{"compound": "wurtzite manganese selenide", "method": "r²SCAN+rVV10", "mean atomic volume [Å^3/atom]": 24.6, "measured": "volume = 24.70 Å³/atom (diffraction)"}